Simulation summary

Ag2NiSn (Pm), +2.25% biaxial strain in the (001) plane by GGA-PBEsol -> volume 16.6 Å³/atom
PrO2 (Fm-3m) by AM05 -> volume 15.1 Å³/atom; vs expt.: volume 13.08 Å³/atom (diffraction)